Calculated properties

Q: What does r2SCAN+SOC give for Pt3Pa (0001) in #194 (10.1 Å film)?
A: The electron work function is 4.4 eV.

Q: What does vdW-DF-C09 give for Va(Hf)^× (site 1 of 3) in ordered Hf0.75Zr0.25Se2 in #10 (24-atom cell)?
A: The largest on-site spin moment is 0.001 Bohr magnetons.

Q: What does DFT-PBEsol give for Si3CGe2 in #119?
A: The density of states N(E) averaged over approximately E_F ± 0.4 eV is 0.135 states/eV per atom.

Task: estimate the r2SCAN+D3(BJ) result for ordered Ga0.25Al0.75Sb (11-20) in #160 (10.9 Å film).
Answer: ionization potential 5.0 eV

Task: estimate the DFT-PBE result for Va(O)^× (4-fold site) in fergusonite lutetium orthotantalate in #15 (24-atom cell).
Answer: largest displacement magnitude among host-lattice atoms 0.100 Å

Q: What does GW (G0W0@PBE) give for B4PN3 in P-43m?
A: The calculated energy band gap is 2.9 eV.

In the lab, bulk CsI (B2 (CsCl-type), Pm-3m) shows a band gap of 6.3 eV.
Q: What does HSE06+D3(BJ) give for rock-salt caesium iodide (001) (11.7 Å film)?
A: The calculated lowest direct bandgap is 4.820 eV.

Task: estimate the rVV10 result for AuPTeI in #26 (remark: doubtful: it includes the strain energy of another functional's geometry).
Answer: formation energy from the elements 0.0 eV atom⁻¹

Q: What does DFT-PBEsol give for Va(Cd)^× (next to 4 S) in Cd3Zn2S4Te in #119 (30-atom cell)?
A: The average outward displacement of the defect's nearest neighbors is -0.116 Å and the largest displacement magnitude among host-lattice atoms is 0.177 Å.

Task: estimate the HSEsol result for ordered Mg0.2Zn0.8S (11-20) in #160 (7.8 Å film).
Answer: calculated lowest direct bandgap 3.797 eV

Q: What does PBE+D3(BJ) give for a nanosheet of ScCuAsCl in #160 (1 layer)?
A: The density of states N(E) averaged over approximately E_F ± 0.2 eV is 0.979 states/eV per atom.

Q: What does DFT-PBE give for orthorhombic rhodium monogermanide (001) (6.5 Å film)?
A: The electron work function is 4.6 eV.

Task: estimate the HSE06@PBE result for rutile hafnium dioxide (100) in #136 (12.1 Å film).
Answer: ionization potential 9.0 eV

Task: estimate the PW91 result for MoW2Si6 in #21.
Answer: formation energy from the elements -0.3 eV atom⁻¹

Task: estimate the DFT-PBEsol result for Nb2TaC3 (10-10) in #164 (8.2 Å film).
Answer: electron work function 4.1 eV

Measurements on WC (P-6m2) find a volume of 10.38 Å³/atom (diffraction).
Task: estimate the PET-MAD-S 1.6 (machine-learned potential) result for rock-salt tungsten monocarbide.
Answer: V/N 10 Å³ per atom